Simulation summary

Crystal & Space group & System & Functional & Remark & Result & observed \\
\hline
InAg$_{3}$ & Fmmm & - & PBEsol & - & volume 17.7 Å³ per atom & InAg3 (Pm-3m): volume 17.79 Å³/atom (diffraction) \\
(110) zinc blende cadmium oxide surface & - & 5.4 Å film & PBEsol & - & ionization potential 5.63 eV & - \\
BaSr2Zr3O9 & P-3m1 & - & MACE-MPA-0 (machine-learned potential) & doubtful: the cell and its end members may not have kept one structure & energy of mixing from BaZrO3 and SrZrO3 in the Pm-3m structure 0.740 meV/atom & - \\
Pt3SSe5 & - & Sb substituting for S in a sheet, 1 in 4 & PBEsol & doubtful & work function 5.47 eV & - \\
(010) copper germanium selenide surface & Cc & 11.9 Å film & r²SCAN & - & electron affinity 4.59 eV & - \\
(010) Ca$_{5}$Ba surface & C2/m & 12.0 Å film & PBE & - & mean distance to the nearest neighbour 3.939 Å; distance between the film's outermost nuclei 9.987 Å; shortest distance between two atoms 3.912 Å & - \\
HfCo2Si & P4/mmm & - & PBE & - & density of states within about 0.2 eV of the Fermi level 0.709 states/eV per atom; mean Fermi velocity 2.903 10⁵ m/s & - \\
(11$\bar{2}$0) B$_{2}$NP surface & R3m & 5.8 Å film & PW91 & - & electron affinity 4.09 eV & - \\
hafnium germanate & Cmmm & neutral Hf-site vacancy (VHf), 48-atom cell, from the pure elements & SevenNet-l3i5 (machine-learned potential) & - & defect formation energy 15.18 eV & - \\
Ge$_{5}$Si$_{9}$ & Imm2 & - & SevenNet-l3i5 (machine-learned potential) & - & energy of formation 0.01 eV per atom & - \\
(010) ordered Hf$_{0.5}$Ti$_{0.5}$O$_{2}$ surface & P2$_{1}$2$_{1}$2 & 5.1 Å film & MACE-MPA-0 (machine-learned potential) & - & surface energy 0.92 J/m² & - \\
Cu$_{3}$Se$_{2}$ & Cm & neutral O at an interstitial site (O$_{\mathrm{i}}$), 30-atom cell, Cu-rich & MACE-MPA-0 (machine-learned potential) & - & defect formation energy -0.22 eV & - \\
SnZrHf$_{2}$O$_{8}$ & Pm & - & PBE & doubtful & hole mass (harmonic mean over directions) 1.487 m_e & - \\
ordered W$_{0.5}$Mo$_{0.5}$Se$_{0.5}$Te$_{1.5}$ & P3m1 & Se-site As (AsSe), 1 in 4 & rev-vdW-DF2 & - & calculated gap between filled and empty levels 0.000 eV & - \\
(010) TiGeSi surface & Imm2 & 8.7 Å film & PBE & - & work function 4.23 eV & - \\
HfNa$_{3}$F$_{8}$ & Cmcm & neutral F-site vacancy (VF) (next to 2 F and 4 Na), 24-atom cell & PBE & - & mean outward shift of the defect site's first shell of neighbours 0.076 Å; largest shift of a host atom 0.580 Å & - \\